Calculated properties

compound  space group  system  theory  remark  result  observed
InAlNSb  #156  -  SevenNet-0 (machine-learned potential)  without LO-TO splitting  highest-frequency Γ mode without LO–TO splitting 529 cm-1  -
Mn6ZnSn  #6  at 8 GPa  HISS  doubtful: the cells may be in different spin or electronic states, so their differences needn't come from the stated change  magnetic moment per atom 0.01 μB per atom  -
VCr2MgB4  #47  -  PBEsol  -  mean atomic volume 9.2 Å3/atom  -
SrTa2O6  #12  -  BEEF-vdW  -  mean atomic volume 15.3 Å3/atom  SrTa2O6 (Pnma): volume 13.12 Å³/atom (diffraction)
CSi7  #121  -  LDA  -  mean atomic volume 16.9 Å3/atom  -
beta-cristobalite SiO2  I-42d  +1.2% biaxial strain in the (100) plane  HSE06  -  mean atomic volume 15.9 Å3/atom  unstrained SiO2 (P3221): volume 12.55 Å³/atom (diffraction)
C8H20Cu2I2N4S4  #2  at 2 GPa  MACE-MPA-0+D3(BJ) (machine-learned potential)  -  mean atomic volume 11.3 Å3/atom  C8H20Cu2I2N4S4 (P-1) at ambient pressure: volume 12.75 Å³/atom (296 K, diffraction)
Ba6InAu  #139  -  r2SCAN  -  calculated band-gap energy 0.00 eV  -
GaCl2  #8  -  r2SCAN  doubtful  average electron effective mass 1.44 m_0  -
TiMoVO6  #163  -  r2SCAN  -  DOS within ~0.4 eV of EF 0.348 states/eV per atom; spin polarisation of the electronic states near the Fermi level 97.63 %; max. atomic spin moment ms 1.553 μ_B  -
Co2NiCu  P21/m  -  PBEsol  without LO-TO splitting  highest-frequency Γ mode without LO–TO splitting 301 cm-1  -
Si2CGe  #12  -  r2SCAN  -  avg. Fermi velocity vF 7.640 10⁵ m/s  -
Zr4MoN4  I4/m  -1.5% biaxial strain in the (001) plane  revTPSS  -  DOS within ~0.2 eV of EF 0.203 states/eV per atom  -
Hf5SSe4Te5  #156  -  rev-vdW-DF2  -  mean atomic volume 26.9 Å3/atom  -
TiZr2C2  #71  -  r2SCAN  -  maximum distance from Ti to its first-shell neighbors 2.215 Å  -
InGeTe3  #148  -  r²SCAN+D3(BJ)  -  calculated direct band gap 1.000 eV  -
HfNAt  #59  -  rev-vdW-DF2  -  lowest zone-center optical phonon frequency (negative if imaginary) 31.46 cm-1  -
C4H9NO2Se  #2  at 6 GPa  LDA  -  average electron effective mass 4.36 m_0  -
Sr3Bi2S4Te2  R-3m  -  SevenNet-l3i5+D3(BJ) (machine-learned potential)  -  G_VRH 21.44 GPa; Young's modulus (Voigt–Reuss–Hill average) 55.17 GPa; elastic stiffness constant C11 73.92 GPa; elastic stiffness constant C12 27.68 GPa; elastic stiffness constant C13 31.82 GPa; elastic stiffness constant C33 58.94 GPa  -
K3AlF6  Fm-3m  +2% biaxial strain in the (001) plane  r2SCAN  -  calculated direct band gap 7.225 eV  -
Cu7Ag  Fm-3m  on the lattice of Pd7Ag  HSE06  -  K0 39 GPa  -
SnMoS4  -  atomically thin sheet, biaxial in-plane strain ε = +3.2%  r2SCAN  -  E_vac − E_VBM 6.29 eV  -
Fe3B  Pnma  -  PET-OMat-S (machine-learned potential)  -  mean atomic volume 9.8 Å3/atom  -
MoGa6  #225  -  LDA  -  mean atomic volume 16.4 Å3/atom  -
V6Cr2Mo3In  Immm  -  CHGNet 0.3.0 (machine-learned potential)  -  mean atomic volume 14.2 Å3/atom  -
MnPt2Co3  #12  under uniaxial strain of +0.75% in the [010] direction  HISS  -  magnetic moment per atom 1.83 μB per atom  -
wolframite InTaO4  -  -  r2SCAN  -  K0 190 GPa  bulk modulus 179 GPa (powder, X-ray diffraction under pressure)
UAl2  Fd-3m  +1% uniaxial strain along [001]  PBEsol  -  mean atomic volume 18.5 Å3/atom  -
HgInTeI  P3m1  -1.6% biaxial strain in the (0001) plane  SCAN  -  average electron effective mass 0.14 m_0  -
RbKNaSb  #186  -  r2SCAN  -  G_VRH 9.20 GPa; Young's modulus (Voigt–Reuss–Hill average) 22.84 GPa; elastic stiffness constant C11 30.86 GPa; elastic stiffness constant C12 9.47 GPa; elastic stiffness constant C13 7.23 GPa  -
ZnSnP14  #62  under uniaxial strain of +1.5% in the [010] direction  PBEsol  -  mean atomic volume 19.3 Å3/atom  -
Rb3KBe2Pb2  #6  -  PET-OMAD-S (machine-learned potential)  -  K0 14 GPa  -